First-principles data

crystal	symmetry	case	theory	remark	result	experimental value
V2Pd3	I4/mmm	-	HSE	-	minimum optical phonon frequency ω_min at the Γ point (imaginary modes negative) 88.50 cm⁻¹	-
CoNi3	R-3m, rhombohedral	+2.4% biaxial strain parallel to (0001), zero out-of-plane strain	HSE	-	DOS within ~0.2 eV of EF 0.395 states/eV per atom; near-EF spin polarization -43.00 %; maximum site-projected spin moment 2.020 μB; strain-induced change in total energy 14.34 meV atom⁻¹; average in-plane normal stress (+ tensile, − compressive) -1.166 GPa	unstrained CoNi3 (alloy, Fm-3m): ordered moment 1.9 μB (for Co, neutron diffuse scattering)
Mg5S4Te	R3m	-	HSE	-	calculated lowest direct band-gap energy E_dir 2.109 eV	-
SrBi2O6	P-31m, trigonal	-	r²SCAN	-	orientationally averaged electronic relative permittivity εr,∞ 4.052; static refractive index n(0) averaged over directions 2.013	-
ordered Mg0.8Hg0.2S0.2Te0.8	R3m, rhombohedral	-	r²SCAN	-	mass density 4.393 g/cm³; mean nearest-neighbor separation 2.698 Å; unit-cell parameter a 4.479 Å; length of lattice vector c 54.85 Å; average Mg-site bond length (4 nearest neighbors) 2.731 Å	-
CsKZnSiTe4	I222	-	GGA-PBEsol	-	cell volume per atom 33 Å^3/atom	-
MgIn2Se2Te2	C2, monoclinic	-	GGA-PBEsol	-	ΘD (elastic) 173.8 K	-
BAlPSb	R3m, rhombohedral	-	DFT-LDA	-	transverse wave speed cT in a polycrystalline solid 3.893 km/s; ΘD (elastic) 481.6 K	-
Rb3Ag2AuCl6	C2/m, monoclinic	-	BEEF-vdW	-	CBM effective mass 0.66 m_0	-
CrP (chromium phosphide)	Cmcm, orthorhombic	-	HSE	-	cell volume per atom 11 Å^3/atom	CrP (Pnma): volume 12.47 Å³/atom (diffraction)
HfTi2Mo	Immm, orthorhombic	-	GGA-PBEsol	-	cell volume per atom 17 Å^3/atom	-
InGaZnO4 (IGZO)	R3m, rhombohedral	-2% isotropic strain within the (0001) plane	SevenNet-0 (machine-learned potential)	-	strain-induced change in total energy 7.808 meV atom⁻¹; average in-plane normal stress (+ tensile, − compressive) -5.308 GPa	-
TlGeI3	R-3, rhombohedral	-	HISS	-	elastic constant C44 4.14 GPa	-
YZn3Sb3	P6_3/mmc, hexagonal	-	HSE	-	calculated lowest direct band-gap energy E_dir 0.683 eV	-
Ag3TiF7	R3m, rhombohedral	uniaxial ε_[11-20] = +2%, ε⊥ = 0	GGA-PBEsol	-	total (electronic + ionic) dielectric constant 12	-
Al4SiC4	P63mc	+2.25% uniaxial strain along [11-20], other dimensions held	r²SCAN	-	total (electronic + ionic) dielectric constant 15	-
SiW	P4/nmm, tetragonal	-	GGA-PBEsol	-	room-temperature resistivity 15 μΩ-cm	-
BaSiTe3	C2/m, monoclinic	-	GGA-PBEsol	-	formation energy -0.7 eV/atom	-
CaLiSb	I4/mmm	-	GGA-PBEsol	-	DOS within ~0.2 eV of EF 0.277 states/eV per atom; arithmetic mean of the Voigt and Reuss shear moduli 21.65 GPa; polycrystalline Young's modulus (Hill) 54.25 GPa; elastic constant C11 69.09 GPa; elastic constant C12 31.99 GPa; elastic constant C13 12.40 GPa	-
Pt2SSeTe2	Cm	-	HSE	-	DOS within ~0.4 eV of EF 0.222 states/eV per atom	-
PtSSe	C2/m, monoclinic	+2.4% biaxial strain parallel to (100), zero out-of-plane strain	DD-RSH-CAM	-	calculated band gap Eg 1.1 eV	-
CoInSi	P2_1/m, monoclinic	-	GGA-PBEsol	-	formation energy -0.3 eV/atom	-
HfMo3S6Te2	P3m1	-	HSE06+D3(BJ)	-	DOS within ~0.4 eV of EF 0.118 states/eV per atom	-
CsKLiP	R3m	-	GGA-PBEsol	doubtful: two programs disagree under PBEsol	cell volume per atom 37 Å^3/atom	-